First-principles data

| Crystal | Space group | System | Theory | Atomic volume [A^3/atom] | expt. |
|---|---|---|---|---|---|
| hexagonal Y₄Ir₅ | P6₃/mmc, No. 194 | - | r²SCAN | 21.1 | - |
| tetragonal Rh₂TiIn | P4/mmm, No. 123 | - | r²SCAN | 15.6 | - |
| cubic Co₂ZrGe | Fm3̄m, No. 225 | - | r²SCAN | 13.7 | - |
| filled skutterudite ThFe₄P₁₂ | - | - | r²SCAN | 13.9 | volume = 13.96 Å³/atom (diffraction) |
| rhombohedral BiMg₂FeO₆ | R3, No. 146 | - | HSE | 11.0 | - |
| PdAlO2 | R-3m | - | r²SCAN | 10.4 | - |
| monoclinic K₄Ti₃S₁₄ | C2/c, No. 15 | - | r2SCAN+rVV10 | 24.8 | - |
| monoclinic Co₁₅CuB₁₆ | Pm, No. 6 | without spin polarization | r²SCAN | 7.6 | - |
| NaAlS2 | P-4m2 | - | r2SCAN+rVV10 | 22.5 | - |
| γ-Y2Si2O7 | P21/c | - | r²SCAN | 12.9 | Y2Si2O7 (C2/m): volume = 12.91 Å³/atom (100 K, diffraction) |
| Nd2Pt2O7 | Fd-3m | - | r²SCAN | 12.9 | volume = 12.80 Å³/atom (diffraction) |
| monoclinic BiP₉ | P2₁, No. 4 | - | HSE | 27.7 | - |
| NaHf2Al7Si | P4/nmm | - | r²SCAN | 17.7 | - |
| Nb2C | P-3m1 | - | r2SCAN+rVV10 | 14.0 | - |
| tetragonal Ta₂Se | P4/ncc, No. 130 | - | r2SCAN+D4 | 19.8 | Ta2Se (P4/nmm): volume = 18.67 Å³/atom (diffraction) |
| monoclinic La₂CuNbO₆ | P2₁/c, No. 14 | - | r²SCAN | 13.7 | - |